Simulation summary

[r2SCAN] η-AuSn4(001) (Ccce, no. 68), t_film = 9.7 Å: density of states within about 0.2 eV of the Fermi level = 0.407 states/eV per atom
[RPBE] Ge3SSeTe (Cm), (010) surface, 4.0 Å film: ionization energy = 4.93 eV
[HSE06@PBE] antifluorite magnesium germanide(111) (Fm-3m, no. 225), t_film = 3.7 Å: calculated band gap = 1.10 eV; vs lab value: bulk Mg2Ge (Fm-3m): band gap = 0.57 eV (optical indirect gap)
[PBE] titanium hydride (TiH2), (101) thin film, ≈8 Å thick, H → O substitution at the outermost H sites: height between the outermost atoms = 6.818 Å, distance from a replaced site to the nearest atom of the rest of the film = 1.978 Å
[LDA] chalcopyrite zinc germanium phosphide (I-42d, no. 122), neutral v_Zn center, 32-site supercell, all Δμ = 0 relative to the elemental phases: defect formation energy = 2.97 eV
[PBEsol] tantalum pentoxide (Ta2O5) (Cmmm, no. 65), (010) facet, t_film = 13.1 Å: ionization energy = 5.66 eV
[r2SCAN+D3(BJ)] InTeI (P2_1/c, no. 14), nanosheet, 2-layer-thick film: mean electron mass = 0.79 m_e
[PBEsol] copper thallium selenide Cu2TlSe2 (I4/mmm, no. 139), (101) facet, t_film = 7.3 Å: mean distance to the nearest neighbour = 2.515 Å, distance between the film's outermost nuclei = 6.515 Å, shortest distance between two atoms = 2.309 Å
[PET-OMat-S (machine-learned potential)] hafnium nitride (HfN) (P6_3/mmc, no. 194), neutral v_Hf center, N-rich limit, 36-atom supercell: defect formation energy = -0.14 eV
[r2SCAN] WSSe, sheet (remark: doubtful): ionization energy = 5.27 eV
[PBE] Al3PAs2 (I-4m2), neutral As vacancy, 54-atom cell, from the pure elements (remark: doubtful: it includes the strain energy of another functional's geometry): defect formation energy = 3.69 eV
[PBEsol+D3(BJ)] Li6Cl4IBr (Cmmm, no. 65) (remark: doubtful: the cell and its end members may not have kept one structure): energy of mixing from Li3Cl2Br and Li3Cl2I in the I4/mmm structure = 5.737 meV/atom
[PBE] BiSb5Se6Te3, nanosheet: electron affinity = 4.77 eV
[PBE] bcc iron(001) (Im-3m, no. 229), t_film = 12.6 Å: net moment = 2.32 μB/atom
[LDA] indium oxybromide (InOBr) (Pmmn, no. 59), nanosheet, 2-layer-thick film: ionization energy = 7.33 eV
[revPBE+D3(BJ)] BiSbTe3, nanosheet: ionization energy = 4.95 eV
[PBEsol] InGaPAs (P3m1, no. 156), neutral Ga_As center (next to 3 Ga and 1 In), 32-site supercell, all Δμ = 0 relative to the elemental phases (remark: doubtful: it includes the strain energy of another functional's geometry): defect formation energy = 1.68 eV
[PBE+D3(BJ)] Sb2Se2Te (R3m, no. 160), neutral v_Se center (6-fold site), 35-site supercell, all Δμ = 0 relative to the elemental phases: defect formation energy = 1.91 eV
[r2SCAN+D3(BJ)] ordered GaTe0.5Se0.5 (P6_3mc, no. 186), nanosheet, 2-layer-thick film (remark: doubtful): electron affinity = 3.71 eV
[PBEsol] GaAl2PAs2(11-20) (P3m1, no. 156), t_film = 4.0 Å: ionization energy = 5.61 eV
[rev-vdW-DF2] ZrPtS2Te2 (Pm, no. 6), Se_Te center (next to 2 Pt and 1 Zr), 1 of 8 replaced: density of states within about 0.4 eV of the Fermi level = 0.243 states/eV per atom
[PET-OMAD-S (machine-learned potential)] intermetallic Mo2WSn6 (C222, no. 21): transverse speed of sound in a polycrystal = 2.563 km/s, elastic Debye temperature = 318.3 K
[PBEsol] magnesium cadmium zinc oxide MgCdZnO3 (P3m1, no. 156): energy of formation = -1.70 eV/atom
[EAM (force field)] intermetallic FePtNi (P3m1, no. 156): lowest optical phonon at the zone centre (negative if imaginary) = 74.36 cm⁻¹
[LDA] Si3GeSn2 (P3m1, no. 156), neutral Si_Ge center, 24-site supercell, all Δμ = 0 relative to the elemental phases (remark: doubtful: it includes the strain energy of another functional's geometry): defect formation energy = 0.16 eV
[HSE03] WO3 (Pm-3m): calculated widest gap near the Fermi level = 1.209 eV, calculated gap between filled and empty levels = 1.209 eV; vs lab value: WO3 (P21/c): band gap = 2.6 eV (n-type)
[r2SCAN] Hf6Se10TeS, nanosheet: calculated band gap = 0.82 eV
[MACE-MPA-0 (machine-learned potential)] SnPb3CGe3 (Amm2): bulk modulus = 50 GPa
[optB88-vdW] AuTe2I (Pmma, no. 51): density of states within about 0.4 eV of the Fermi level = 0.290 states/eV per atom
[PBE] titanium molybdenum platinum sulfide TiMo2PtS8 (P3m1, no. 156), neutral v_S center (site 6 of 8), 36-atom host supercell (remark: doubtful): density of states within about 0.4 eV of the Fermi level = 0.379 states/eV per atom
[PBE] GaAl2P3 (I-4m2), (100) surface, 3.9 Å film: surface energy = 0.66 J/m2
[LDA] Bi2In2As3Br3 (Cm, no. 8) (remark: doubtful: the gap is so narrow that the bands may be crossed or inverted): calculated smallest direct gap = 0.423 eV